DFT results

YMgHg2 [Fm-3m] by DFT-PBEsol => intrinsic (phonon-limited) resistivity along the easy transport direction at room temperature 10.54 μΩ·cm, ratio of the resistivity along the least conductive direction to that along the most conductive 1.00, phonon-limited electrical resistivity at 77 K from the Ziman formula 2.19 μΩ·cm, phonon-limited temperature coefficient of resistivity α (300 K) 0.35 % per K, electron mean free time in the Drude model at room temperature 14.0 fs, unscreened plasma energy ħω_p calculated with the PBEsol functional 5.76 eV
chalcopyrite CuGaS2 [I-42d] by r2SCANh => theoretical minimum direct energy gap 2.03 eV, crystal density 4.41 g/cm3; vs measured: band gap = 2.47 eV (295 K, E0(A) transition), density = 4.35 g/cm³ (chalcopyrite)
CsClF [#139] by DFT-HSE06 (remark: without LO-TO splitting) => highest Γ-point phonon frequency 468 1/cm
IrSi3As3 [Cm] by DFT-HSE06 => theoretical minimum direct energy gap 2.06 eV; vs measured: smallest direct gap = 1.55 eV (powder, diffuse reflectance)
Ca₂ZnAlGe₂ [#187] by DFT-PBE => crystal density 3.85 g/cm3, energy relative to the most stable decomposition products 44 meV/atom, cohesive energy per atom 3.11 eV/atom, N(EF) 0.49 per eV per atom
BaCaCdSb₂ [#36] by r2SCAN+rVV10 => cell volume per atom 32.8 Å³ per atom
La₃Te₄ [#220] by DFT-r2SCAN => total magnetic moment per atom 0.00 Bohr magnetons per atom
BiI₂Cl [#71] by DFT-HSE06 => theoretical minimum direct energy gap 2.22 eV
Li₂PdCl₅ [#12] by r2SCAN+rVV10 => theoretical Eg 0.00 eV
AgGaSiTe4 [I-4] by DD-RSH-CAM with spin-orbit coupling => theoretical Eg 1.62 eV
PbSnS₂ [#4] by r2SCAN+rVV10 => cell volume per atom 25.7 Å³ per atom
Ba₂TiO₄ [#63] by r2SCAN+rVV10 => cell volume per atom 15.2 Å³ per atom; vs measured: Ba2TiO4 (P21/c): volume = 17.61 Å³/atom (diffraction)
Li2AuVS4 [P-42m] by DFT-HSE06 => theoretical Eg 2.23 eV
Ba6(Te2O6)(TeO3)2Br4 [C2/m] by r2SCAN+rVV10 => formation energy -2.29 eV/atom
Cu₂ZrGa [#225] by DFT-PBE => crystal density 7.88 g/cm3, energy relative to the most stable decomposition products 41 meV/atom, cohesive energy per atom 4.27 eV/atom, N(EF) 0.31 per eV per atom
Hg₂SiO₄ [#70] by r2SCAN+rVV10 => total magnetic moment per atom 0.00 Bohr magnetons per atom